DFT results

With r2SCAN meta-GGA, we obtain for Ti2TlC (P63/mmc) a r2SCAN plasma frequency of 3.58 eV, a r2SCAN resistivity of a square wire of width 8 nm at 300 K of 20.4 uOhm cm, a phonon-limited resistivity at 77 K from the Ziman formula (r2SCAN) of 1.22 uOhm cm, a phonon-limited TCR at 300 K of 0.42 % per K, a Drude relaxation time at 300 K (r2SCAN) of 31.2 fs and a resistivity anisotropy ρ_max/ρ_min (r2SCAN) of 5.23.

With r2SCAN meta-GGA, we obtain for SrNiIn4 intermetallic (Cmcm) a r2SCAN plasma frequency of 4.95 eV, a r2SCAN resistivity of a square wire of width 8 nm at 300 K of 23.5 uOhm cm, an electron-phonon resistivity at 77 K in the Ziman approximation of 3.50 uOhm cm, a r2SCAN relative temperature coefficient of the electron-phonon resistivity, d(ln ρ)/dT, at 300 K of 0.344 % per K, a Drude relaxation time at 300 K (r2SCAN) of 11.9 fs and a resistivity anisotropy ρ_max/ρ_min (r2SCAN) of 2.44.

Calculations on Sc3GaN (Pm-3m) with r2SCAN meta-GGA yield a r2SCAN plasma frequency of 3.11 eV, a r2SCAN resistivity of a square wire of width 8 nm at 300 K of 49.6 uOhm cm, a phonon-limited resistivity at 77 K from the Ziman formula (r2SCAN) of 1.86 uOhm cm, a r2SCAN relative temperature coefficient of the electron-phonon resistivity, d(ln ρ)/dT, at 300 K of 0.42 % per K, a τ_Drude(300 K) of 23.0 fs and a resistivity anisotropy ρ_max/ρ_min (r2SCAN) of 1.

Calculations on L12 YAl3 with r2SCAN meta-GGA yield a r2SCAN plasma frequency of 5.96 eV, a r2SCAN resistivity of a square wire of width 8 nm at 300 K of 29.5 uOhm cm, a phonon-limited resistivity at 77 K from the Ziman formula (r2SCAN) of 0.86 uOhm cm, a phonon-limited TCR at 300 K of 0.386 % per K, a Drude relaxation time at 300 K (r2SCAN) of 16.8 fs and a resistivity anisotropy ρ_max/ρ_min (r2SCAN) of 1.

Calculations on rhodium tin boride (Rh6Sn5B2) (P-62m) with r2SCAN meta-GGA yield a r2SCAN plasma frequency of 3.46 eV, a r2SCAN resistivity of a square wire of width 8 nm at 300 K of 42.9 uOhm cm, a phonon-limited resistivity at 77 K from the Ziman formula (r2SCAN) of 3.04 uOhm cm, a r2SCAN relative temperature coefficient of the electron-phonon resistivity, d(ln ρ)/dT, at 300 K of 0.372 % per K, a Drude relaxation time at 300 K (r2SCAN) of 21.2 fs and a resistivity anisotropy ρ_max/ρ_min of 1.09.

Calculations on actinium iridium iodide (Ac2Ir2I) (P63/mmc) with r2SCAN meta-GGA yield a r2SCAN plasma frequency of 2.20 eV, a r2SCAN resistivity of a square wire of width 8 nm at 300 K of 147.2 uOhm cm, a phonon-limited resistivity at 77 K from the Ziman formula (r2SCAN) of 36.02 uOhm cm, a r2SCAN relative temperature coefficient of the electron-phonon resistivity, d(ln ρ)/dT, at 300 K of 0.34 % per K, a Drude relaxation time at 300 K (r2SCAN) of 6.0 fs and a resistivity anisotropy ρ_max/ρ_min of 4.12.

With r2SCAN meta-GGA, we obtain for sodium rhenium oxide (NaRe3O9) (P-3m1) a r2SCAN plasma frequency of 5.78 eV, a r2SCAN resistivity of a square wire of width 8 nm at 300 K of 20.5 uOhm cm, an electron-phonon resistivity at 77 K in the Ziman approximation of 0.40 uOhm cm, a r2SCAN relative temperature coefficient of the electron-phonon resistivity, d(ln ρ)/dT, at 300 K of 0.543 % per K, a Drude relaxation time at 300 K (r2SCAN) of 23.6 fs and a resistivity anisotropy ρ_max/ρ_min (r2SCAN) of 1.08.

With r2SCAN meta-GGA, we obtain for ZrSiS (P4/nmm) a r2SCAN plasma frequency of 2.52 eV, a r2SCAN resistivity of a square wire of width 8 nm at 300 K of 60.2 uOhm cm, a phonon-limited resistivity at 77 K from the Ziman formula (r2SCAN) of 1.42 uOhm cm, a r2SCAN relative temperature coefficient of the electron-phonon resistivity, d(ln ρ)/dT, at 300 K of 0.42 % per K, a Drude relaxation time at 300 K (r2SCAN) of 39.8 fs and a resistivity anisotropy ρ_max/ρ_min of 7.42. As measured, it has a plasma energy of 2.98 eV (in the basal plane, 300 K, Drude fit to infrared conductivity).

Calculations on scandium aluminum oxide (Sc3AlO) (Pm-3m) with r2SCAN meta-GGA yield a r2SCAN plasma frequency of 3.73 eV, a r2SCAN resistivity of a square wire of width 8 nm at 300 K of 50.1 uOhm cm, an electron-phonon resistivity at 77 K in the Ziman approximation of 3.10 uOhm cm, a r2SCAN relative temperature coefficient of the electron-phonon resistivity, d(ln ρ)/dT, at 300 K of 0.40 % per K, a Drude relaxation time at 300 K (r2SCAN) of 11.2 fs and a resistivity anisotropy ρ_max/ρ_min (r2SCAN) of 1.

With r2SCAN meta-GGA, we obtain for Nb3Te (Pm-3n) a r2SCAN plasma frequency of 4.58 eV, a r2SCAN resistivity of a square wire of width 8 nm at 300 K of 51.0 uOhm cm, an electron-phonon resistivity at 77 K in the Ziman approximation of 4.89 uOhm cm, a r2SCAN relative temperature coefficient of the electron-phonon resistivity, d(ln ρ)/dT, at 300 K of 0.37 % per K, a Drude relaxation time at 300 K (r2SCAN) of 6.8 fs and a resistivity anisotropy ρ_max/ρ_min (r2SCAN) of 1.

Calculations on TiP-type ZrP with r2SCAN meta-GGA yield a r2SCAN plasma frequency of 3.21 eV, a r2SCAN resistivity of a square wire of width 8 nm at 300 K of 46.8 uOhm cm, a phonon-limited resistivity at 77 K from the Ziman formula (r2SCAN) of 3.49 uOhm cm, a r2SCAN relative temperature coefficient of the electron-phonon resistivity, d(ln ρ)/dT, at 300 K of 0.39 % per K, a Drude relaxation time at 300 K (r2SCAN) of 16.0 fs and a resistivity anisotropy ρ_max/ρ_min (r2SCAN) of 1.74.

Calculations on YRu2Ga2B (P4/mmm) with r2SCAN meta-GGA yield a r2SCAN plasma frequency of 3.36 eV, a r2SCAN resistivity of a square wire of width 8 nm at 300 K of 46.0 uOhm cm, a phonon-limited resistivity at 77 K from the Ziman formula (r2SCAN) of 4.02 uOhm cm, a r2SCAN relative temperature coefficient of the electron-phonon resistivity, d(ln ρ)/dT, at 300 K of 0.366 % per K, a Drude relaxation time at 300 K (r2SCAN) of 17.1 fs and a resistivity anisotropy ρ_max/ρ_min of 1.00.